DFT results

| formula | space group | system | theory | result | lab value |
|---|---|---|---|---|---|
| BaPb3 | R-3m | -2.25% biaxial strain in the (0001) plane | r2SCAN meta-GGA | unit cell dimension a 7.227 Å; unit-cell edge length c 26.44 Å; mass density 9.482 g cm⁻³; average nearest-neighbor distance 3.358 Å; shortest Pb–neighbor distance in the first coordination shell 3.149 Å; largest Pb–ligand distance in the first coordination shell 4.078 Å | unstrained BaPb3 (Mg3In type, R-3m): density 9.62 g/cm³ (single crystal, X-ray density, single-crystal X-ray diffraction); unstrained BaPb3 (hR9, R-3m): a = 7.287, c = 25.77 Å |
| Mg2GdCu9 | P63/mmc | - | PBE+U | unit cell dimension a 5.048 Å; unit-cell edge length c 16.23 Å | a = 5.02, c = 16.21 Å (hexagonal, ordered CeNi3-derived, 300 K, powder x-ray diffraction) |